Simulation summary

cubic BaO3Zr [Pm-3m, No. 221], (110) biaxial strain, ε = +1.6% | GW (G₀W₀@PBE) | theoretical min. direct gap 4.559 eV [observed: unstrained BaO3Zr (cubic perovskite, Pm-3m): smallest direct gap = 4.89 eV (UV-visible transmittance)]
MgPbSSe [Amm2, No. 38] | rev-vdW-DF2 | theoretical min. direct gap 0.923 eV
CdCl4Mg, ultrathin sheet | hybrid DFT (HSE06) | theoretical min. direct gap 5.881 eV
AlBa2O6Ta [P4/mmm, No. 123], (100) biaxial strain, ε = -2% | HSE06@PBE | theoretical min. direct gap 2.999 eV
BiLi3 [P63/mmc, No. 194] | GW (G₀W₀@PBEsol) | theoretical min. direct gap 1.436 eV
GeO6SiW [P2, No. 3] | DFT (LDA) | theoretical min. direct gap 2.744 eV
O6PbSrZr2 [P4/mmm, No. 123] | optB88-vdW | theoretical min. direct gap 3.015 eV
O3SrTi [R3m, No. 160], with the lattice vectors of BaTiO3 | DFT-PBEsol | theoretical min. direct gap 2.934 eV [observed: unstrained O3SrTi (cubic perovskite): smallest direct gap = 3.75 eV (298 K, Gamma-Gamma)]
ice VIII (H2O) [I41/amd] | GW (G₀W₀@PBE) | theoretical min. direct gap 8.882 eV [observed: H2O (ice, P63/mmc): optical gap = 7.4 eV (ultraviolet absorption edge)]
InPO3 [R3m], -0.75% uniaxial strain along [11-20] | HSE06@PBE | theoretical min. direct gap 2.203 eV
O4Pb3Zn [P4mm, No. 99] | PBE0@PBE | theoretical min. direct gap 3.462 eV
MgO8Zn7 [Pm, No. 6], uniaxial [001] strain of -0.5% | WC | theoretical min. direct gap 1.073 eV
GaInS3 [R3c, No. 161], (0001) biaxial strain, ε = -3% | PBE0 | theoretical min. direct gap 2.204 eV [observed: unstrained GaInS3 (P61): band gap = 2.73 eV (imaging spectroscopic ellipsometry)]
Al2Ga3InN6 [P3m1, No. 156] | HSE06@PBE | theoretical min. direct gap 2.198 eV
B3Al2Sb5 [Imm2] | DFT (r2SCAN) | theoretical min. direct gap 0.265 eV
Ge2HfO8Zr [I-4, No. 82] | HSE06@PBE | theoretical min. direct gap 5.925 eV
Bi3GeSbTe7 [P3m1, No. 156], (0001) biaxial strain, ε = +2.4% | HSE06@PBE | theoretical min. direct gap 0.618 eV
La2NClI2 [P-4m2] | hybrid DFT (HSE06) | theoretical min. direct gap 2.239 eV
rock-salt CdS | PBE0@PBE | theoretical min. direct gap 3.523 eV [observed: CdS (P63mc): band gap = 2.4 eV (bulk)]
Sc2InGaO6 [R3], +1.5% uniaxial strain along [1-100] | HSE03 | theoretical min. direct gap 4.651 eV
F4H3K [R-3c, No. 167], uniaxial [1-100] strain of +4.5% | HSE06@PBE | theoretical min. direct gap 9.566 eV
AsBiK6 [P4/mmm, No. 123] | HSE03 | theoretical min. direct gap 0.611 eV
cubic F2Sr [Fm-3m, No. 225] | WC | theoretical min. direct gap 7.155 eV
MoS2Se2W [P-6m2, No. 187], uniaxial [1-100] strain of +0.5% | DFT (LDA) | theoretical min. direct gap 0.617 eV [observed: MoS2Se2W (alloy, P63/mmc): optical gap = 1.74 eV (nanostructure, UV-Vis absorbance)]